compound	symmetry	case	theory	result	expt.
SrPbF<sub>6</sub>	R-3, rhombohedral	-	PBEsol	volume 14 Å³ per atom	SrPbF6 (P42/mmc): volume 15.20 Å³/atom (diffraction)
ThGaAl	P-6m2, hexagonal	-	r2SCAN+rVV10	formation energy -0.6 eV per atom	-
Na2Zn(N3)4	I-42m	-	r2SCAN	formation energy 0.2 eV per atom	-
LiPdCu<sub>4</sub>	P4/mmm, tetragonal	-	r2SCAN	resistivity at 300 K 4 μΩ cm	-
Mg<sub>2</sub>Pd<sub>2</sub>Sn	R-3m, rhombohedral	wavelength: 633, thickness: 10	PBEsol	yellowness b* -3; chroma C* 5; share of sunlight that a flat surface absorbs 39 %; transmittance of daylight through a film 10 nm thick 35 %; width of the hyperbolic range of photon energy 0.00 eV; contrast of the reflectance between polarisations at 633 nm 5 points	-
LiMgHg<sub>2</sub>	P4/mmm, tetragonal	-	r2SCAN	formation energy -0.3 eV per atom	-
Rb3TeF	Pm-3m	-	HSE06	calculated band gap 3.0 eV	-
Rh6Cu3Al46	I4	-	r2SCAN	formation energy -0.3 eV per atom	-
Bi<sub>2</sub>SnTe<sub>4</sub>	R-3m, rhombohedral	-	r2SCAN+rVV10	lowest optical vibration at Γ 29 cm⁻¹; highest vibration at Γ, with the longitudinal shift 143 cm⁻¹; mean frequency of the polar vibrations 57 cm⁻¹	-
Ac<sub>2</sub>PtO<sub>2</sub>	I4/mmm, tetragonal	-	HSE06	calculated band gap 1.7 eV	-
TaNBr	Pmmn, orthorhombic	-	r2SCAN+rVV10	exfoliation energy 16.5 meV/Å²	-
alpha-NaAlO<sub>2</sub>	-	-	r2SCAN	formation energy -2.8 eV per atom	NaAlO2 (Pna21): formation enthalpy -1130 kJ/mol (298 K, thermochemical tables)
Ti<sub>2</sub>GeC MAX phase	P6<sub>3</sub>/mmc, hexagonal	-	r2SCAN	density 5.63 g/cm³; energy above competing phases -3 meV/atom; cohesive energy 6.10 eV/atom; states at Fermi level 0.39 per eV per atom	density 5.68 g/cm³ (theoretical density from lattice parameters)
CsLaO<sub>2</sub>	P6<sub>3</sub>/mmc, hexagonal	-	PBEsol, of the electrons alone	refractive index 2.058; birefringence 0.079	-
SiS4	I-42d	-	r2SCAN+rVV10	volume 24 Å³ per atom	-
AgLuS<sub>2</sub>	R-3m, rhombohedral	-	r2SCAN+rVV10	density 7.08 g/cm³; cohesive energy 4.97 eV/atom	-
BiInS2Cl2	P21/m	-	r2SCAN	holes' distance to the next band at their edge 0.28 eV; electrons' least distance to the next band, among the states near their edge 0.42 eV; holes' least distance to the next band, among the states near their edge 0.05 eV; limited density-of-states mass of the electrons in r2SCAN 0.43 mₑ	-
rock-salt NbC	Fm-3m, cubic	-	isotropic Eliashberg theory in r2SCAN	superconducting temperature by isotropic Eliashberg theory in r2SCAN 16.3 K	superconducting temperature 10.5 K (sodium chloride)
CsSnSb	Imm2, orthorhombic	-	HSE06	calculated least direct gap 1.27 eV	-
YPtBi	F-43m, cubic	-	r2SCAN+rVV10	density 11.01 g/cm³; energy above competing phases -161 meV/atom; cohesive energy 5.49 eV/atom; states at Fermi level 0.01 per eV per atom	-
CaPb<sub>3</sub>	Imm2, orthorhombic	-	r2SCAN	density 9.04 g/cm³; cohesive energy 2.94 eV/atom; states at Fermi level 0.61 per eV per atom	-
ordered CdIn<sub>0.5</sub>Al<sub>0.5</sub>S<sub>2</sub>	I-42m, tetragonal	-	HSE06	calculated least direct gap 2.48 eV; density 4.06 g/cm³; energy above competing phases 109 meV/atom	-
ordered PbZr<sub>0.5</sub>Ti<sub>0.5</sub>O<sub>3</sub>	I4mm, tetragonal	-	DD-r2SCANH with spin-orbit coupling	excess of the least direct gap over the band gap by DD-r2SCANH 0.45 eV	-
Li<sub>2</sub>NiP<sub>2</sub>	Cmcm, orthorhombic	-	r2SCAN+rVV10	formation energy -0.5 eV per atom	-
BaNiSn<sub>3</sub>	Pm-3m, cubic	-	r2SCAN+rVV10	net magnetic moment 0.0 μB per atom	-
KNi<sub>2</sub>Te<sub>3</sub>	R-3m, rhombohedral	-	r2SCAN+rVV10	density 5.58 g/cm³; energy above competing phases 48 meV/atom; cohesive energy 3.47 eV/atom	-
anatase TiO<sub>2</sub>	-	-	vdW-DF3-opt2	net magnetic moment 0.0 μB per atom	-
Pb<sub>5</sub>Al<sub>2</sub>Te<sub>8</sub>	P-3m1, trigonal	element: Te	r2SCAN	mean screening shift of Te 3d5/2 0.61 eV	-
D023 HfAl3	I4/mmm	-	r2SCAN+rVV10	volume 17 Å³ per atom	-
Mg2RuH6	C2/m	-	r2SCAN	energy above competing phases -95 meV/atom	-
AuAl<sub>9</sub>	Cmcm, orthorhombic	-	r2SCAN	net magnetic moment 0.0 μB per atom	-
Li2NiAsH	P4/mmm	-	r2SCAN	formation energy -0.4 eV per atom	-